Computed values

According to GGA-PBEsol, CuAuZr2 in I4/mmm has a crystallographic density Dx of 10.36 g/cm³, a ⟨dNN⟩ of 2.911 Å, a lattice constant a of 4.195 Å, a c-axis length of 8.073 Å and an avg. NN distance at the Cu site (12 neighbors) of 2.929 Å.

At the MACE-MPA-0 (machine-learned potential) level, CoIrV in P63/mmc (+1.5% biaxial strain in the (0001) plane) shows a strain energy per atom of 9.028 meV atom⁻¹ and an avg. in-plane stress (+ = tension) of 7.443 GPa.

According to r2SCAN+D3(BJ), SiGeSe4O12 in P-1 (remark: doubtful) has an average electron effective mass of 1.32 m_e.

According to HSE06, IrRuTiMg in F-43m (-1% biaxial strain in the (111) plane) has a volume per atom of 14 Å^3/atom.

At the AK13 level, As4SOSe4 in Cm shows a ⟨ε∞⟩ of 9.521 and a n∞ (orientational average) of 3.086.

At the r2SCAN+D3(BJ)-ATM level, TaNa7O6 in R3 shows a volume per atom of 13 Å^3/atom.

At the WC level, Dy2CuAu in Fm-3m (+3% shear strain between [110] and [001]) shows a magnetization M of 2.4 μ_B/atom.

According to GGA-PBEsol, GaYF6 in Fm-3m (+2% biaxial strain in the (001) plane) has a lowest zone-center optical phonon frequency (negative if imaginary) of 52.35 cm^-1, a ⟨ε∞⟩ of 2.067, a n∞ (orientational average) of 1.438 and a Δn (ne − no) of -0.004.

At the HSE06 level, TlScCl2F4 in C2/m shows a calculated band-gap energy of 3.4 eV.

At the HSEsol level, Cu2Pd3Mg in P-3m1 shows a calculated band-gap energy of 0.0 eV.

At the LDA level, Ag2Cu2ScMg in Imm2 (remark: doubtful: it includes the strain energy of another functional's geometry) shows a mixing energy relative to MgScCu4 and MgScAg4 in the F-43m structure of 29.46 meV atom⁻¹.

At the GGA-PBEsol level, Ga2MgGeN4 in I-42m (-1.5% uniaxial strain along [001]) shows a strain energy per atom of 0.992 meV atom⁻¹ and a tension-positive uniaxial stress of -1.728 GPa.

According to GGA-PBEsol, Ti2PbSnO6 in P4mm has an elastic-constant Debye temperature TD of 309.0 K.

According to RPA@r2SCAN, In2AlN3 in Imm2 has an enthalpy of formation of -0.5 eV per atom.

According to PET-OMAD-S (machine-learned potential), Au2LaSrP2 in P-3m1 has a volume per atom of 22 Å^3/atom.

According to r²SCAN, Rh3Ir in Pm-3m (-1.5% uniaxial strain along [001]) has a density of states within about 0.2 eV of the Fermi energy of 1.208 states/eV per atom, an average vF of 5.316 10⁵ m/s, a strain energy per atom of 3.569 meV atom⁻¹ and a tension-positive uniaxial stress of -5.533 GPa.

At the PET-OMAD-S (machine-learned potential) level, Ta3Mo4 in R-3m (remark: without LO-TO splitting) shows a top zone-centre optical mode of 242 cm^-1.

According to M06-HF, Zn2Mg4S4TeSe in Cm has a calculated lowest direct band-gap energy E_dir of 7.867 eV.

According to HLE16, CsLuRuH6 in F-43m (remark: doubtful) has an average electron effective mass of 2.17 m_e.

According to HSE06+D3(BJ), Zr3SSe5 in P3m1 has an enthalpy of formation of -1.6 eV per atom.

According to HSE06, HfRh2Pt in P4/mmm has a density of states within about 0.2 eV of the Fermi energy of 0.425 states/eV per atom, an average vF of 6.199 10⁵ m/s, a Hill shear modulus of 144.8 GPa, an E_VRH of 364.2 GPa, an elastic constant C11 of 403.8 GPa and an elastic constant C12 of 167.4 GPa.

According to AK13, GaKS2 in C2/c has a ⟨ε∞⟩ of 3.131 and a n∞ (orientational average) of 1.770.

At the r²SCAN level, K2GeBr4 in C2/m (-0.5% biaxial strain in the (001) plane) shows a calculated band-gap energy of 2.6 eV.

At the r²SCAN level, Cr6S in P-31m shows a density of states within about 0.2 eV of the Fermi energy of 0.924 states/eV per atom.

At the rev-vdW-DF2 level, SnCuAu4 in Cmmm (remark: doubtful: it includes the strain energy of another functional's geometry) shows an enthalpy of formation of 0.1 eV per atom.

According to r²SCAN, RhNaRb2F6 in Fm-3m has a volume per atom of 15 Å^3/atom. When it is measured, the volume is 15.31 Å³/atom (diffraction).

At the rigid-ion Morse (force field) level, post-perovskite MgGeO3 in Cmcm (+2.25% uniaxial strain along [010]) shows a strain energy per atom of 4.408 meV atom⁻¹ and a tension-positive uniaxial stress of 6.650 GPa.

At the GGA-PBEsol level, Cu2SrGeP in I4mm shows a volume per atom of 17 Å^3/atom.

At the PET-MAD-S 1.6 (machine-learned potential) level, CuMoNbTi in F-43m shows a volume per atom of 15 Å^3/atom.

According to SevenNet-0+D3(BJ) (machine-learned potential), Sr6SnPbNF in F-43m has an enthalpy of formation of -1.2 eV per atom.

According to MACE-MPA-0 (machine-learned potential), OsPd5 in Cmmm has a bulk elastic modulus of 182 GPa.

At the r2SCAN+rVV10 level, Nb4MoAl in P4/mmm shows a density of states within about 0.2 eV of the Fermi energy of 0.553 states/eV per atom.